1. La3Pt2Zn4 (space group C2/m), neutral O interstitial, 27-atom cell, from the pure elements: MACE-MPA-0 (machine-learned potential) E$_{form}$ -4.0 eV
2. BaPbOsO6 (space group P312), neutral Pb interstitial, 27-atom cell, from the pure elements: PET-OMat-S (machine-learned potential) E$_{form}$ -0.1 eV
3. RhAlCl$_6$, platinum on the rhodium site (Pt$_{\mathrm{Rh}}$) in a sheet, 1 of 4 replaced: DFT-r2SCAN ionization potential (IP) 6.4 eV
4. W2ReS6 (space group #8): r2SCAN+D3(BJ) DOS within ~0.2 eV of E$_F$ 0.500 states/eV per atom
5. wurtzite ZnTe (space group P6$_3$mc, no. 186), germanium on the tellurium site (Ge$_{\mathrm{Te}}$), 1 of 18 replaced: DFT-PBEsol computed largest spacing between adjacent energy levels near the Fermi level 1.057 eV, computed energy gap between occupied and unoccupied states 0.000 eV [experiment: ZnTe (P63mc): band gap = 2.3 eV (nanostructure, micro-photoluminescence of single nanowires at room temperature)]
6. tetragonal ordered Ta$_{0.5}$Nb$_{0.5}$Mo$_3$ (space group P4/mmm, no. 123), hafnium on the niobium site (Hf$_{\mathrm{Nb}}$), 1 of 4 replaced: DFT-r2SCAN DOS within ~0.4 eV of E$_F$ 0.523 states/eV per atom
7. tetragonal CaAl$_4$ (space group I4/mmm, no. 139): DFT-HSE06 DOS within ~0.4 eV of E$_F$ 0.271 states/eV per atom
8. C40 TaSi2 (space group P6422), (11-20) surface, 3.2 Å film: r2SCAN+SOC (remark: doubtful: it includes the strain energy of another functional's geometry) surface formation energy 2.1 J/m²
9. tetragonal WRuNi$_2$ (space group I-4m2, no. 119), iron on the ruthenium site (Fe$_{\mathrm{Ru}}$), 1 of 8 replaced: DFT-r2SCAN lattice parameter along the a axis 3.689 angstrom, c lattice constant 7.345 angstrom, ⟨d$_{NN}$⟩ (dopant site, 12-fold coordination) 2.579 angstrom, lattice volume change on a per-atom basis -0.471 %
10. majindeite (Mg$_2$Mo$_3$O$_8$): DFT-HSE06 (remark: doubtful: a label or description may not fit the structure that was computed) computed largest spacing between adjacent energy levels near the Fermi level 1.902 eV, computed energy gap between occupied and unoccupied states 1.902 eV
11. orthorhombic La$_2$CrFeB$_8$ (space group Amm2, no. 38): DFT-PBEsol DOS within ~0.4 eV of E$_F$ 0.312 states/eV per atom, spin polarization P close to the Fermi level 35.94 %, largest atomic spin magnetic moment 1.489 Bohr magnetons
12. SrNiF$_4$, slab cut parallel to the (010) plane, thickness ≈ 7 Å, indices referred to the ordered cell, H substituted for the outermost F: DFT-PBEsol E$_{vac}$ − E$_{CBM}$ 4.7 eV